First-principles data

1. HgZnSeTe in No. 156, (11-20) surface, 12.9 Å slab: DFT (r2SCAN) E_vac − E_VBM 5.53 eV
2. pyrite-type FeSe2, (001) surface, 5.7 Å slab: DFT (PBEsol) (remark: doubtful) E_vac − E_VBM 4.79 eV
3. InGaAsSb in P3m1, (11-20) surface, 8.7 Å film: PBE+D3 E_vac − E_VBM 4.85 eV
4. ordered InTe0.5Se0.5 in No. 160, ultrathin sheet, 3 monolayers: r2SCAN+D3(BJ) (remark: doubtful) E_vac − E_VBM 5.03 eV
5. wurtzite CdO, (10-10) surface, 15.7 Å slab: DFT (LDA) E_vac − E_VBM 6.00 eV
6. AgCuIn2S4 in No. 82, (100) surface, 11.2 Å slab: DFT (PBEsol) E_vac − E_VBM 5.13 eV
7. Mg2SO in No. 123, (110) surface, 19.4 Å slab: PBE+D3(BJ) E_vac − E_VBM 5.55 eV
8. Ga3AsSb2 in No. 44, (100) surface, 8.6 Å slab: hybrid DFT (HSE06) E_vac − E_VBM 5.07 eV
9. Sc2InAlN4 in No. 156, (11-20) surface, 3.5 Å slab: HSEsol E_vac − E_VBM 5.20 eV
10. ordered Ge0.5Si0.5O2 in No. 65, (100) surface, 6.1 Å slab: r2SCAN+D3(BJ)-ATM E_vac − E_VBM 8.59 eV
11. BP in No. 187, ultrathin sheet, 1 layer thick: rev-vdW-DF2 E_vac − E_VBM 5.24 eV
12. InGaSbBi in No. 160, (11-20) surface, 4.5 Å slab: DFT (PBEsol) E_vac − E_VBM 4.65 eV
13. ScCu3In2O6 in C2/m, (010) surface, 14.8 Å film: hybrid DFT (HSE06) E_vac − E_VBM 4.79 eV
14. MgCd2SeTe2 in No. 156, (11-20) surface, 4.5 Å slab: PBEsol+D3 E_vac − E_VBM 5.70 eV
15. Ag2GeS3 in No. 36, (010) surface, 3.5 Å slab: HSE06@PBE E_vac − E_VBM 6.27 eV
16. PbSnSe2 in No. 166, (11-20) surface, 8.7 Å slab: hybrid DFT (HSE06) E_vac − E_VBM 4.86 eV
17. rutile TiO2, (001) surface, 8.8 Å slab: DFT (PBEsol) E_vac − E_VBM 6.39 eV [experiment: ionisation energy 7.36 eV (single crystal, (001) face, photoelectron spectroscopy)]
18. KSrCO3F in No. 187, (11-20) surface, 13.1 Å slab: HSE06@PBE E_vac − E_VBM 6.86 eV
19. ScBiSb2Te6, ultrathin sheet: r2SCAN+rVV10 (remark: doubtful) E_vac − E_VBM 5.66 eV
20. ordered Rb0.5K0.5H in No. 166, (11-20) surface, 4.1 Å slab: PBE+D3(BJ) E_vac − E_VBM 3.42 eV
21. SrZn2As2 in No. 164, (11-20) surface, 4.3 Å slab: optB88-vdW E_vac − E_VBM 4.29 eV
22. SnS2 in No. 227, (001) surface, 7.9 Å slab: HSE06@PBE E_vac − E_VBM 6.65 eV [experiment: SnS2 (2H polytype, hexagonal layered, P-3m1): ionisation energy 6.44 eV (single crystal, (001) face, 300 K, XPS valence band and secondary electron cut-off)]
23. In3PAsSb in No. 8, (010) surface, 8.7 Å slab: PW91 E_vac − E_VBM 4.85 eV
24. GeSb2Te4 in No. 160, ultrathin sheet, 2 monolayers: LAK (remark: doubtful) E_vac − E_VBM 5.17 eV
25. Cd2SnO4, (010) surface slab, ~10 Å thick, outermost Cd replaced by Mg: PBEsol+U E_vac − E_VBM 6.52 eV
26. BiSbTe3, ultrathin sheet: DFT (PBEsol) E_vac − E_VBM 5.18 eV
27. InGa2PAs2 in No. 156, (11-20) surface, 6.2 Å slab: PBE0 E_vac − E_VBM 5.84 eV
28. KNaTe in Pnma, (001) surface, 18.7 Å film: HSE06@PBE E_vac − E_VBM 4.08 eV
29. α-GeS, ultrathin sheet, 3 monolayers: DFT (LDA) E_vac − E_VBM 5.08 eV [experiment: GeS (orthorhombic layered, Pnma): ionisation energy 5.74 eV (XPS)]
30. AlPS4 in No. 82, (100) surface, 5.5 Å slab: HSEsol E_vac − E_VBM 6.92 eV
31. ordered Sn0.25Ge0.75Se in No. 11, ultrathin sheet, 1 layer thick: hybrid DFT (HSE06) (remark: doubtful) E_vac − E_VBM 4.63 eV
32. lonsdaleite (C), (0001) surface, slab thickness 12.5 Å, H-passivated: DFT (LDA) E_vac − E_VBM 3.39 eV